Simulation summary

Compound	Space group	System	Method	Remark	Result	observed
delafossite CuAlO2	R-3m	-	WC	doubtful	hole mass (harmonic mean over directions) 2.148 m_e	hole mass = 0.6 m_e (delafossite 3R, single crystal, in the basal plane, 300 K, ARPES)
InB3N4	#215	+0.75% (001) biaxial strain	DFT (r2SCAN)	-	hole mass (harmonic mean over directions) 0.912 m_e; energy relative to the unstrained cell 1.261 meV/atom; mean in-plane stress, positive in tension 3.697 GPa	-
wurtzite aluminum nitride	#186	uniaxial strain ε = -1.5% along [1-100]	r²SCAN+D3(BJ)	-	hole mass (harmonic mean over directions) 0.723 m_e	-
cubic indium phosphide	#216	+2% (111) biaxial strain, out-of-plane dimension fixed	DFT (PBEsol)	doubtful: the gap is so narrow that the bands may be inverted	hole mass (harmonic mean over directions) 0.077 m_e	unstrained InP (sphalerite, F-43m): hole mass = 0.4 m_e
wurtzite CdS	P63mc	-	DFT (PBEsol)	-	hole mass (harmonic mean over directions) 0.317 m_e; shear modulus (Hill average) 17.31 GPa; Young's modulus (Hill average) 47.49 GPa; elastic constant C11 86.02 GPa; elastic constant C12 52.73 GPa	hole mass = 0.8 m_e (300 K), shear modulus = 15 GPa, Young's modulus = 42 GPa (hexagonal, polycrystal, 293 K), C11 = 85.65 GPa (hexagonal, single crystal, constant electric field), C12 = 55.4 GPa (greenockite, single crystal)
wurtzite gallium phosphide	-	-	DFT (LDA)	-	hole mass (harmonic mean over directions) 0.251 m_e	GaP (zincblende, F-43m): hole mass = 0.5 m_e (300 K)
wurtzite magnesium selenide	-	+2% (0001) biaxial strain, out-of-plane dimension fixed	DFT (PBEsol)	-	hole mass (harmonic mean over directions) 0.466 m_e; energy relative to the unstrained cell 6.772 meV/atom; mean in-plane stress, positive in tension 2.043 GPa	-
GaScYN3	#156	-0.75% (0001) biaxial strain	DFT (PBEsol)	-	hole mass (harmonic mean over directions) 0.600 m_e; shear modulus (Hill average) 88.44 GPa; Young's modulus (Hill average) 232.0 GPa; elastic constant C11 365.5 GPa; elastic constant C12 148.8 GPa	-
platinum(II) sulfide	#131	-	revTPSS	doubtful	hole mass (harmonic mean over directions) 0.360 m_e	-
AlB3N4	#215	-	DFT (r2SCAN)	-	hole mass (harmonic mean over directions) 0.638 m_e	-
wurtzite boron phosphide	-	-	DFT (PBEsol)	-	hole mass (harmonic mean over directions) 0.363 m_e	-
AlGaN2	#122	-	DFT (PBEsol)	-	hole mass (harmonic mean over directions) 0.532 m_e; shear modulus (Hill average) 112.4 GPa; Young's modulus (Hill average) 282.8 GPa; elastic constant C11 278.3 GPa; elastic constant C12 152.4 GPa	-
antifluorite potassium telluride	-	-	DFT (PBEsol)	doubtful	hole mass (harmonic mean over directions) 2.435 m_e	-
stishovite (silica)	-	uniaxial strain ε = -3.6% along [110]	AM05	-	hole mass (harmonic mean over directions) 1.138 m_e	-
zinc oxide	#216	uniaxial strain ε = -2.4% along [110]	DFT (PBE)	-	hole mass (harmonic mean over directions) 0.336 m_e; energy relative to the unstrained cell 2.600 meV/atom; uniaxial stress, positive in tension -2.745 GPa	unstrained ZnO (wurtzite, P63mc): hole mass = 0.59 m_e
Ca3NSb	Pm-3m	on the lattice of Ca3NBi	r²SCAN+rVV10	-	hole mass (harmonic mean over directions) 0.207 m_e	-